{"compound": "phenacite-type germanium(IV) nitride", "system": "aluminum on the germanium site, 8.33% Al-doped", "method": "PBE+D3(BJ)", "remark": "doubtful: the moment doesn't fit the electron count, so bands are partly filled on this k-mesh", "calculated largest energy gap near the Fermi level [eV]": 2.219, "calculated E_gap (HOMO-LUMO) [eV]": 0.000}
{"compound": "ordered Hf0.5Ti0.5C", "space_group": "R-3m", "system": "oxygen on the carbon site, substituted fraction x = 1/14", "method": "LAK", "mean density of states in a window of roughly ±0.4 eV centred on E_F [states/eV per atom]": 0.137}
{"compound": "ordered SnS0.75Se1.25", "space_group": "Cm", "method": "MACE-MPA-0+D3(BJ) (machine-learned potential)", "ΔH_f [eV/atom]": -0.5}
{"compound": "ordered Ta0.5Nb0.5Te4", "space_group": "P422", "system": "(100) surface plane, film thickness 19.9 Å", "method": "RPBE", "electron work function [eV]": 4.5}
{"compound": "ordered Hf0.5Zr0.5GeO4", "space_group": "I-4m2", "method": "SevenNet-l3i5 (machine-learned potential)", "mean atomic volume [A^3/atom]": 12}
{"compound": "BiAsFeAlO6", "space_group": "R3", "method": "PBEsol0", "calculated E_g [eV]": 3.7}
{"compound": "ordered NiZnSb0.5As0.5", "space_group": "P4mm", "system": "silicon on the arsenic site, substituted fraction x = 1/4", "method": "r²SCAN", "mean density of states in a window of roughly ±0.4 eV centred on E_F [states/eV per atom]": 0.378}
{"compound": "antimony sulfide", "space_group": "C2/m", "method": "PBE+D3(BJ)", "lattice parameter a [Å]": 14.01, "unit-cell edge length b [Å]": 3.796, "lattice constant c [Å]": 9.002, "crystal density [g/cm³]": 4.734, "mean distance to the closest neighbouring atom [Å]": 2.514, "conventional-cell β [°]": 95.65, "lab value": "Sb2S3 (orthorhombic, Pnma): density = 4.562 g/cm³ (298 K)"}
{"compound": "ordered Hf0.6Zr0.4N", "space_group": "R-3m", "system": "neutral nitrogen vacancy (next to 6 Hf), 30 atoms per supercell, pure elements as reference", "method": "MACE-MPA-0 (machine-learned potential)", "E_form [eV]": 3.3}
{"compound": "BAlAsBi", "space_group": "R3m", "system": "(11-20) surface, 3.9 Å film", "method": "PBE+D4", "E_vac − E_VBM [eV]": 4.9}
{"compound": "LiLaInGa5", "space_group": "P4/mmm", "method": "GGA-PBE", "mean density of states in a window of roughly ±0.4 eV centred on E_F [states/eV per atom]": 0.411}
{"compound": "Sb2SeTe2", "space_group": "R3m", "system": "sheet, layer count 1", "method": "vdW-DF-cx", "calculated direct band gap [eV]": 0.950, "lab value": "bulk Sb2SeTe2 (alloy, R-3m): band gap = 0.24 eV (300 K, infrared transmission)"}
{"compound": "HfNbTi2O8", "space_group": "Cmm2", "method": "GGA-PBEsol", "remark": "doubtful", "mean density of states in a window of roughly ±0.4 eV centred on E_F [states/eV per atom]": 0.345, "spin polarization near E_F [%]": 38.00}
{"compound": "TaMoS4", "system": "sheet", "method": "GGA-PBEsol", "mean density of states in a window of roughly ±0.4 eV centred on E_F [states/eV per atom]": 0.431}
{"compound": "YSc4N5", "space_group": "I4/m", "system": "(001) surface, 4.6 Å film", "method": "LDA", "calculated direct band gap [eV]": 0.461}
{"compound": "ordered MgSn0.25Ge0.25Si0.5N2", "space_group": "P1", "method": "r²SCAN", "average ε_∞": 4.553, "static refractive index n(0) averaged over directions": 2.134}
{"compound": "Zr2Mo2C3Si", "space_group": "P63mc", "system": "aluminum on the silicon site, 16.7% Al-doped", "method": "GGA-PBEsol", "mean density of states in a window of roughly ±0.4 eV centred on E_F [states/eV per atom]": 0.353}
{"compound": "PtAu", "space_group": "P-6m2", "method": "r²SCAN", "mean density of states in a window of roughly ±0.4 eV centred on E_F [states/eV per atom]": 0.516}
{"compound": "Ga4Al2P3N3", "space_group": "C222", "method": "GGA-PBEsol", "remark": "doubtful", "average ε_∞": 9.002, "static refractive index n(0) averaged over directions": 3.000}
{"compound": "CuAu-ordered Al0.5Ga0.5N", "space_group": "P-4m2", "method": "revPBE", "Debye temperature from elastic wave velocities [K]": 708.8}
{"compound": "InGaO3", "space_group": "R3c", "system": "neutral indium on the gallium site, supercell size: 40 atoms", "method": "GGA-PBEsol", "calculated largest energy gap near the Fermi level [eV]": 1.709, "calculated E_gap (HOMO-LUMO) [eV]": 1.709, "lab value": "undoped InGaO3 (β-Ga2O3 type, C2/m): band gap = 3.3 eV (approximate)"}
{"compound": "ordered AlP0.5As0.5", "space_group": "R3m", "system": "neutral arsenic vacancy, +1.2% biaxial strain in the (0001) plane (cubic {111}), 28-atom supercell", "method": "GGA-PBEsol", "calculated largest energy gap near the Fermi level [eV]": 1.410, "calculated E_gap (HOMO-LUMO) [eV]": 0.000}
{"compound": "calcium orthostannate", "space_group": "Pbam", "method": "GGA-PBEsol", "mean atomic volume [A^3/atom]": 13, "lab value": "volume = 13.02 Å³/atom (diffraction)"}
{"compound": "ordered InSe0.5S0.5", "space_group": "R3m", "method": "GGA-PBE", "remark": "doubtful: it includes the strain energy of another functional's geometry", "ΔH_f [eV/atom]": -0.5}